Computed values

Task: estimate the MS0 result for WC-type molybdenum phosphide.
Answer: average volume per atom 14.3 Å^3/atom
In the lab, it shows a volume of 14.35 Å³/atom (diffraction).

Q: What does DFT (PBEsol) give for CsLiPdF6 (#149)?
A: The average volume per atom is 17.5 Å^3/atom.

Q: What does PET-OMAD-S (machine-learned potential) give for BaSrIn2N2 (#74)?
A: The average volume per atom is 21.9 Å^3/atom.

Q: What does HSE06 hybrid DFT give for aluminum phosphate (#4) (+2.4% biaxial strain in the (001) plane)?
A: The average volume per atom is 16.7 Å^3/atom.
Experiment gives unstrained AlPO4 (P3121) a volume of 12.86 Å³/atom (diffraction).